| crystal | space group | case | method | remark | result | expt. |
|---|---|---|---|---|---|---|
| rock-salt ZrN | - | - | AM05 | - | volume per atom 11.8 A^3/atom | volume = 11.99 Å³/atom (diffraction) |
| B2 ScRh | Pm-3m | - | PET-OMat-S (machine-learned potential) | - | VRH shear modulus G 66.39 GPa; aggregate Young's modulus Y (VRH) 171.1 GPa; elastic stiffness coefficient c11 256.7 GPa; elastic stiffness coefficient c12 74.37 GPa; elastic stiffness coefficient c44 53.58 GPa; Voigt-Reuss-Hill Poisson ratio ν_VRH 0.289 | - |
| Co2PtNi | C2/m | +1.2% biaxial strain in the (001) plane | GGA-PBE | - | net magnetization 1.10 μB per atom | - |
| Ag4Cr3FeO8 | R-3m | - | PBE+U | - | volume per atom 11.8 A^3/atom | - |
| ordered In0.5Ga0.5Te | - | 2D slab | HSE06@PBE | doubtful | conduction band minimum below the vacuum level 3.58 eV | - |
| ordered Sn0.2Ge0.1Si0.7 | R3m | - | rev-vdW-DF2 | - | volume per atom 23.6 A^3/atom | - |
| BiSbSeTe2 | R3m | - | PBEsol+D3(BJ) | - | frequency of the lowest Γ-point optical mode (negative values denote imaginary frequencies) 49.81 cm⁻¹ | - |
| cubic Rb3Bi | - | - | GGA-PBEsol | - | formation energy from the elements -0.34 eV per atom | - |
| ordered Sn0.75Ge0.25O2 | Pmmm | - | GGA-PBEsol | - | directional harmonic mean hole mass ⟨1/m_h*⟩⁻¹ 1.506 m₀ | - |
| Pb2WMoO8 | I-4 | -1.5% biaxial strain in the (100) plane | GGA-PBE | doubtful | conduction-band effective mass 1.17 m₀ | - |
| NiCuAl4 | P4/mmm | - | MACE-MPA-0 (machine-learned potential) | without LO-TO splitting | top zone-centre optical mode 361 cm⁻¹ | - |
| Hg2Ga2SSe3 | - | 2D slab | GGA-PBEsol | - | D(E) averaged from about 0.2 eV below to about 0.2 eV above E_F 0.535 states/eV per atom | - |